Computed values

GaPtMn in P63/mmc, -0.8% biaxial strain in the (0001) plane
functional: SevenNet-0 (machine-learned potential)
average volume per atom: 15 A^3/atom
lab value: unstrained GaPtMn (P63/mmc): volume = 15.08 Å³/atom (diffraction)

CdMgSe2 in P3m1
functional: vdW-DF-C09
average volume per atom: 28 A^3/atom

Cd4S2SeTe in P3m1, P3m1 order with 10% unlike pairs
functional: Stillinger-Weber (force field)
average volume per atom: 28 A^3/atom

TiMoSe2Te2 in P3m1
functional: PBE+D3(BJ)
average volume per atom: 23 A^3/atom

rock-salt CdTe in Fm-3m
functional: rev-vdW-DF2
remark: doubtful
average volume per atom: 28 A^3/atom
lab value: CdTe (F-43m): volume = 34.01 Å³/atom (diffraction)

W4Mo3 in Fmmm, -0.5% biaxial strain in the (001) plane
functional: EAM (force field)
average volume per atom: 16 A^3/atom

L10 ZnNi in P4/mmm, -1% uniaxial strain along [110]
functional: optB88-vdW
average volume per atom: 12 A^3/atom
lab value: unstrained ZnNi (P4/mmm): volume = 12.19 Å³/atom (diffraction)

GeSi3 in Cmcm, +1.5% uniaxial strain along [001]
functional: GFN1-xTB (tight binding)
average volume per atom: 23 A^3/atom

RbHg2AsSe in I-4m2
functional: MACE-MPA-0 (machine-learned potential)
average volume per atom: 36 A^3/atom

WHf2N3 in Immm, at 12 GPa
functional: r²SCAN
average volume per atom: 11 A^3/atom

GeSi3O8 in P2/m
functional: PBEsol
average volume per atom: 8 A^3/atom

Zn2SSe in I-42m
functional: MACE-MPA-0+D3(BJ) (machine-learned potential)
average volume per atom: 21 A^3/atom

vacancy-ordered double perovskite Cs2TeCl6 in Fm-3m, -1% biaxial strain in the (001) plane
functional: PET-MAD-S 1.6+D3(BJ) (machine-learned potential)
average volume per atom: 31 A^3/atom
lab value: unstrained Cs2TeCl6 (Fm-3m): volume = 31.65 Å³/atom (diffraction)

Cd5S2Se2Te in I-4m2
functional: PBEsol
average volume per atom: 28 A^3/atom

In3PSb2 in Imm2, +1.5% uniaxial strain along [100]
functional: PBEsol
average volume per atom: 31 A^3/atom

SnGe3Te4 in R-3m, +1.6% biaxial strain in the (10-10) plane
functional: PET-OMat-S (machine-learned potential)
average volume per atom: 29 A^3/atom

In2Cu in Cmmm
functional: LDA
average volume per atom: 19 A^3/atom

Zr2PbCaO6 in I-42m
functional: MACE-MPA-0 (machine-learned potential)
average volume per atom: 14 A^3/atom

SnPb4S5 in I4/mmm, at 8 GPa
functional: SevenNet-0 (machine-learned potential)
average volume per atom: 24 A^3/atom

GaIn3P2As2 in Pmm2
functional: r²SCAN
average volume per atom: 26 A^3/atom

TiHfSr2O6 in P4/mmm
functional: RPBE
average volume per atom: 14 A^3/atom

Co7Zr4Ge6 in Im-3m
functional: PBEsol
average volume per atom: 14 A^3/atom

Hf2N2O in C2/c
functional: PBEsol
average volume per atom: 12 A^3/atom

NbWCN in Pmm2
functional: PBEsol
average volume per atom: 11 A^3/atom